BEEF-vdW predicts that CuAgHgSnS4 (space group I-4) (remark: without LO-TO splitting) has a top zone-centre optical mode of 307 cm^-1.

r²SCAN+D3(BJ) predicts that FLiO3S (space group C2/m) (+1.5% (001) biaxial strain, out-of-plane dimension fixed) (remark: without LO-TO splitting) has a top zone-centre optical mode of 1340 cm^-1.

HSE06 hybrid DFT gives CoGaNi2 (space group P4/mmm) (-3% axial strain in the [001] direction) (remark: doubtful; without LO-TO splitting) a top zone-centre optical mode of 266 cm^-1.

r2SCAN meta-GGA predicts that BaCu2P2 (space group I4/mmm) (remark: without LO-TO splitting) has a top zone-centre optical mode of 296 cm^-1.

DFT (PBEsol) predicts that Ir3Sc2Zn (space group P-3m1) (remark: without LO-TO splitting) has a top zone-centre optical mode of 292 cm^-1.

MACE-MPA-0 (machine-learned potential) gives RbTl2NbSe4 (space group I-42m) (remark: without LO-TO splitting) a top zone-centre optical mode of 288 cm^-1.

r2SCAN meta-GGA gives AgCuGa2STe3 (space group Cm) (remark: without LO-TO splitting) a top zone-centre optical mode of 301 cm^-1.

PET-MAD-S 1.6 (machine-learned potential) gives BaLa3 (space group P4/mmm) (remark: without LO-TO splitting) a top zone-centre optical mode of 85 cm^-1.

DFT-LDA predicts that CrB-type ScSi (space group Cmcm) (-2% axial strain in the [010] direction) (remark: without LO-TO splitting) has a top zone-centre optical mode of 411 cm^-1.

DFT (PBEsol) predicts that Ba2BiNbO6 (space group R-3) (remark: without LO-TO splitting) has a top zone-centre optical mode of 740 cm^-1.

DFT (PBEsol) predicts that SSe2TeZn4 (space group P4/mmm) (remark: without LO-TO splitting) has a top zone-centre optical mode of 271 cm^-1.

PET-MAD-S 1.6 (machine-learned potential) gives Cd3S4TeZn2 (space group R3m) (remark: without LO-TO splitting) a top zone-centre optical mode of 328 cm^-1.

DFT (PBEsol) gives BaK2MgP2 (space group P-4m2) (remark: without LO-TO splitting) a top zone-centre optical mode of 261 cm^-1.

r2SCAN meta-GGA gives hexagonal La2O3 (space group P-3m1) (remark: without LO-TO splitting) a top zone-centre optical mode of 441 cm^-1. Experiment gives it a highest zone-centre phonon of 408 cm⁻¹ (single crystal, Raman spectroscopy).

r2SCAN meta-GGA predicts that RuTa2W (space group Fm-3m) (remark: without LO-TO splitting) has a top zone-centre optical mode of 213 cm^-1.

r2SCAN meta-GGA predicts that BaCaGe4O10 (space group P1) (remark: without LO-TO splitting) has a top zone-centre optical mode of 847 cm^-1.